When Rb2TeO2F4 [I4/m, no. 87] (uniaxially strained by -1.6% along [001]) is calculated with HSE06, the calculated smallest direct gap is 5.329 eV.

When ScNbO4 [C2/m] (+0.8% biaxial strain in the (001) plane) is calculated with HSE06, the calculated smallest direct gap is 5.377 eV, the energy relative to the unstrained cell is 1.962 meV/atom and the mean in-plane stress, positive in tension is 2.839 GPa. In experiments on unstrained ScNbO4 (monoclinic wolframite-type, P2/c), the band gap is 4.8 eV (powder, UV-vis diffuse reflectance).

When Al5AsSb4 [Cm, no. 8] is calculated with HISS+SOC, the calculated smallest direct gap is 2.143 eV and the hole mass (harmonic mean over directions) is 0.221 m_e.

When NaAsS2 [C2/c, no. 15] is calculated with HSE06, the calculated smallest direct gap is 1.959 eV. In the lab, NaAsS2 (P21/c) shows a band gap of 2.23 eV.

We ran HSE06 on YAP (YAlO3) (uniaxially strained by -1.2% along [100]) and found that its calculated smallest direct gap is 7.321 eV.

We ran r2SCAN+SOC on RaCaSe2 [R-3m, no. 166] and found that its calculated smallest direct gap is 2.721 eV.

We ran HSE06 on Mg2Zn3O5 [R3m] and found that its calculated smallest direct gap is 3.074 eV. Experimentally, Zn0.6Mg0.4O (alloy, wurtzite, P63mc) has an optical gap of 4.35 eV (film, 298 K, direct-gap plot, excitonic edge, barrier layer, optical transmittance).

We ran DD-RSH-CAM on SrYScTe4 [P2/m, no. 10] (ε_biax = +2.4% in the (001) plane) and found that its calculated smallest direct gap is 1.668 eV.